Calculated properties

MoNbAs3 (C2/m) by PET-OMAD-S (machine-learned potential) → enthalpy of formation -0.36 eV/atom
Mo2GaSi (P63/mmc) by PET-OMAD-S (machine-learned potential) → enthalpy of formation 0.06 eV/atom
C24H15F6O8PS8 (P-1) by rVV10 → enthalpy of formation -0.52 eV/atom
Ca2Al2Te5 (P-3m1) by PET-MAD-S 1.6+D3(BJ) (machine-learned potential) → enthalpy of formation -1.12 eV/atom
Zn2GeO4 (I-42d) by MACE-MPA-0 (machine-learned potential) → enthalpy of formation -1.70 eV/atom
V2AlC (R-3m) by BLYP (remark: doubtful: it includes the strain energy of another functional's geometry) → enthalpy of formation -0.46 eV/atom; vs measured: V2AlC (P63/mmc): formation enthalpy -188.3 kJ/mol (298 K, from measured equilibrium temperature)
K2TaBr6 (Fm-3m) by LAK (remark: doubtful: it includes the strain energy of another functional's geometry) → enthalpy of formation -1.60 eV/atom
Co2Pt2PdNi (P4mm) by PET-OMat-S (machine-learned potential) → enthalpy of formation -0.05 eV/atom
ordered GeSe0.25Te0.75 (Cm) by PET-OMAD-S (machine-learned potential) → enthalpy of formation -0.13 eV/atom
Cu3BiSe4 (I-42m) by r2SCAN+D3(BJ) → enthalpy of formation -0.20 eV/atom
Zr2SSe3 (Pmm2) by HSE06+D3(BJ) (remark: doubtful: it includes the strain energy of another functional's geometry) → enthalpy of formation -1.41 eV/atom
Ru3Ni2Co2 (C2/m) by DFT-PBEsol → enthalpy of formation 0.15 eV/atom
WSnPtS6 (P3m1) by r2SCAN+rVV10 → enthalpy of formation -0.52 eV/atom
Mg5Y (Cmmm) by DFT-r2SCAN → enthalpy of formation -0.05 eV/atom
Zr7AlN2 (Fm-3m) by DFT-PBEsol → enthalpy of formation -0.88 eV/atom
ordered Si0.5Sn0.5 (Fm-3m) by MACE-MPA-0 (machine-learned potential) → enthalpy of formation 0.32 eV/atom
L10 MnPd by rSCAN (remark: doubtful: it includes the strain energy of another functional's geometry) → enthalpy of formation -0.52 eV/atom
Mg5Pt3 (Cmmm) by optPBE-vdW → enthalpy of formation -0.73 eV/atom
Ti3Si4 (C2/m) by DFT-r2SCAN → enthalpy of formation -0.33 eV/atom
Ti3TaAl2N2 (P-3m1), P-3m1 ordering, 0% unlike pairs by TM (remark: doubtful: it includes the strain energy of another functional's geometry) → enthalpy of formation -1.11 eV/atom
Cu4MgCd3Bi4 (P-43m) by DFT-HSE06 (remark: doubtful: it includes the strain energy of another functional's geometry) → enthalpy of formation -0.03 eV/atom
La2AgHg (Fm-3m) by DFT-HSE06 → enthalpy of formation -0.44 eV/atom
MgZr4InC2 (P-6m2) by PET-OMat-S (machine-learned potential) → enthalpy of formation -0.62 eV/atom
BaPdNiAl5 (Imm2) by DFT-r2SCAN → enthalpy of formation -0.56 eV/atom